Li₂TaAsO₆ [P4/m] | MS2 | formation energy per atom: -2.09 eV/atom
B2 LaZn | PBEsol+D3(BJ) | formation energy per atom: -0.25 eV/atom [measured: formation enthalpy -60 kJ/mol (give or take 0.053, at 298 K, by solution calorimetry in tin)]
Mn₃Si [Fm3̄m] | GGA-PBE (remark: doubtful: it includes the strain energy of another functional's geometry) | formation energy per atom: -0.34 eV/atom [measured: formation enthalpy -110.5 kJ/mol, or -0.2863 eV/atom (cubic, 298 K)]
ZnTe | GGA-PBE | formation energy per atom: -0.46 eV/atom [measured: formation enthalpy -120 kJ/mol (cubic)]
Pt₃NiTe₄ [R3m] | GGA-PBE (remark: doubtful: it includes the strain energy of another functional's geometry) | formation energy per atom: -0.13 eV/atom
GaAlSb₂ [P4̄m2] | r²SCAN (remark: doubtful: it includes the strain energy of another functional's geometry) | formation energy per atom: -0.25 eV/atom
MnFeNi6 [P4/mmm] | GGA-PBEsol | formation energy per atom: -0.09 eV/atom
WMoS₃Se, 2D slab | PET-OMat-S (machine-learned potential) | formation energy per atom: -0.80 eV/atom